DFT results

## orthorhombic Zr₂CN (Pmmm), neutral Zr monovacancy (V_{Zr}) (next to 2 C and 4 N), under +3% of biaxial strain in the (100) plane ({110} on the underlying cubic axes), 32-atom cell
DFT-PBEsol results
density of states within about 0.4 eV of the Fermi level: 0.209 states/eV per atom

## trigonal Ti₃CN₂ (P3̄m1), neutral C monovacancy (V_{C}), 24-atom cell
DFT-PBE results
density of states within about 0.4 eV of the Fermi level: 0.395 states/eV per atom

## B2 Mo₀.₅W₀.₅
DFT-PBEsol results
density of states within about 0.4 eV of the Fermi level: 0.534 states/eV per atom
Drude plasma energy (mean over directions): 7.687 eV
resistivity times mean free path, ρλ (mean over directions): 6.946 10⁻¹⁶ Ω m²
energy of mixing from Mo and W in the Im-3m structure: -10.19 meV/atom

## α-MoSi₂ (I4/mmm)
DFT-PBEsol results
density of states within about 0.4 eV of the Fermi level: 0.129 states/eV per atom

## hexagonal Nb₃Ti₇Si₆ (P6̄2m)
DFT-PBEsol results
density of states within about 0.4 eV of the Fermi level: 0.842 states/eV per atom

## trigonal ordered SnWS₂Te₀.₅Se₁.₅ (P3m1)
DFT-r2SCAN results
density of states within about 0.4 eV of the Fermi level: 0.205 states/eV per atom

## Ti3Co3GeSi2 (P31m)
TPSS results
remark: doubtful: the average over energy may be far from the value at the Fermi level itself, and can even change the other way
density of states within about 0.4 eV of the Fermi level: 0.704 states/eV per atom

## cubic TlZr₃ (Pm3̄n), Au incorporated on the Tl sublattice (Au_{Tl}), 1 in 8
DFT-PBE results
density of states within about 0.4 eV of the Fermi level: 0.871 states/eV per atom

## Cu3AsSe4 (I-42m), Zn substituting for Cu (site 2 of 2), 16.7% Zn
DFT-PBE results
density of states within about 0.4 eV of the Fermi level: 0.430 states/eV per atom

## TiCoNiSi6 (Cm)
DFT-r2SCAN results
density of states within about 0.4 eV of the Fermi level: 0.277 states/eV per atom

## monoclinic Ge₂SiC (Cm), Ga incorporated on the Ge sublattice (Ga_{Ge}) (next to 3 C and 1 Ge), 6.25% Ga
DFT-PBE results
density of states within about 0.4 eV of the Fermi level: 0.180 states/eV per atom

## monoclinic ordered Hf₀.₅Ti₀.₅SSe (Pm), Bi incorporated on the Se sublattice (Bi_{Se}) (next to 1 Hf and 2 Ti), 1 in 8
DFT (LDA) results
density of states within about 0.4 eV of the Fermi level: 0.408 states/eV per atom

## rhombohedral In₃Au₂Sb (R3m), under +2% of biaxial strain in the (0001) plane (on the ordered crystal's own axes)
DFT-PBEsol results
remark: doubtful
density of states within about 0.4 eV of the Fermi level: 0.335 states/eV per atom

## trigonal CuPt (P3m1), Co incorporated on the Cu sublattice (Co_{Cu}) (site 2 of 3), 8.33% Co
DFT-PBE results
density of states within about 0.4 eV of the Fermi level: 0.696 states/eV per atom
spin polarisation near the Fermi level: -21.28 %
net spin moment of the cell: 2.061 μB
largest spin moment on one atom: 1.691 μB

## breithauptite (NiSb) (P63/mmc), (11-20) surface, 3.9 Å film
DFT (LDA) results
density of states within about 0.4 eV of the Fermi level: 0.539 states/eV per atom

## rhombohedral IrAl (R3̄m)
DFT (LDA) results
density of states within about 0.4 eV of the Fermi level: 0.513 states/eV per atom

## trigonal ordered Si₀.₅Ge₀.₂₅Sn₀.₂₅ (P3m1), Bi incorporated on the Sn sublattice (Bi_{Sn}), 25% Bi
revTPSS results
density of states within about 0.4 eV of the Fermi level: 0.211 states/eV per atom

## HfAu2 (I4/mmm), Al substituting for Hf, 1 in 9
DFT-PBEsol results
density of states within about 0.4 eV of the Fermi level: 0.366 states/eV per atom

## RuRh2Co3 (P3m1), Ni substituting for Co (next to 9 Co and 3 Ru), 16.7% Ni
DFT-r2SCAN results
density of states within about 0.4 eV of the Fermi level: 1.084 states/eV per atom
spin polarisation near the Fermi level: -23.75 %
net spin moment of the cell: 10.88 μB
largest spin moment on one atom: 2.016 μB

## trigonal ordered In₁.₅Al₁.₅N₂P (P3m1)
DFT-PBE results
density of states within about 0.4 eV of the Fermi level: 0.088 states/eV per atom

## monoclinic Pt₃LaSi (Pm)
DFT-PBEsol results
density of states within about 0.4 eV of the Fermi level: 0.484 states/eV per atom

## fcc Co
DFT-PBEsol results
density of states within about 0.4 eV of the Fermi level: 1.118 states/eV per atom
spin polarisation near the Fermi level: -62.37 %
largest spin moment on one atom: 1.696 μB
lab value: Co (cubic close-packed (fcc), nanocrystalline, Fm-3m): ordered moment 1.8 μB (film, 21.6 nm, for Co, 300 K, SQUID magnetometry)

## theta-Al2Cu (I4/mcm), Ni substituting for Cu, 1 in 8
DFT-PBE results
density of states within about 0.4 eV of the Fermi level: 0.351 states/eV per atom

## monoclinic Nb₆BC₃ (C2), neutral Nb monovacancy (V_{Nb}) (site 4 of 4), 30-atom cell
DFT-PBEsol results
density of states within about 0.4 eV of the Fermi level: 0.409 states/eV per atom